DFT results

- VNb2 (space group I4/mmm), on the lattice of VW2: DFT-HSE06 calculated electronic band gap 0.00 eV
- Ta4AlW5 (space group P4/mmm), -1% biaxial strain in the (001) plane: DFT-r2SCAN calculated electronic band gap 0.00 eV
- LaY4Au (space group P4/mmm): SG4 calculated electronic band gap 0.00 eV
- tetragonal intermetallic CaMgZn2Al (space group I-4m2, No. 119), (001) in-plane biaxial strain of +0.75%: DFT-HSE06 calculated electronic band gap 0.00 eV
- monoclinic lithium platinum oxide (Li2PtO3) (space group C2/m, No. 12), external pressure of 10 GPa: TASK calculated electronic band gap 2.75 eV [observed: Li2PtO3 (C2/m) at ambient pressure: band gap 2.3 eV (UV-visible reflectance)]
- cubic lanthanum rhodium telluride (LaRhTe) (space group F-43m, No. 216): DFT-HSE06 calculated electronic band gap 1.25 eV
- orthorhombic CdHg3Se2Te2 (space group Cmm2, No. 35), in the unit cell of MgHg3Se2Te2: DFT (LDA) calculated electronic band gap 0.00 eV
- orthorhombic Cd2Zn3Se4Te (space group Imm2, No. 44), in the unit cell of Mg2Zn3Se4Te: HSEsol+SOC calculated electronic band gap 1.35 eV
- monoclinic copper silver gallium bromide (CuAgGa2Br8) (space group C2, No. 5), external pressure of 6 GPa: DFT-HSE06 calculated electronic band gap 3.45 eV
- cubic nickel germanide (Ni7Ge) (space group Fm-3m, No. 225), (001) in-plane biaxial strain of +2.4%: MS1 calculated electronic band gap 0.00 eV
- 1T-TiS2 (space group P-3m1, No. 164), +1.2% shear deformation between [1-100] and [11-20]: HSE06+D3(BJ) calculated electronic band gap 0.32 eV [observed: unstrained TiS2 (C6 (CdI2 type), P-3m1): optical gap 0.7 eV (298 K, near-stoichiometric, slightly Ti-rich)]
- tetragonal intermetallic Mn3FeNi2 (space group P4/mmm, No. 123), (110) in-plane biaxial strain of -3%: DFT-PBEsol calculated electronic band gap 0.00 eV
- trigonal lanthanum zirconium bismuth oxide (LaZrBiO6) (space group P312, No. 149), in the unit cell of LaZrSbO6: DD-RSH-CAM calculated electronic band gap 4.93 eV
- rhombohedral LaHBrI (space group R3m, No. 160), external pressure of 0.5 GPa: r2SCAN+D3(BJ) calculated electronic band gap 3.65 eV
- wurtzite ZnSe, +1% axial strain along [11-20] at fixed cross-section: PBE0 calculated electronic band gap 3.04 eV [observed: unstrained ZnSe (wurtzite, P63mc): band gap 2.8 eV (300 K, direct)]
- monoclinic POFCl2 (space group P21/c, No. 14): GW (G₀W₀@HSE06) calculated electronic band gap 9.37 eV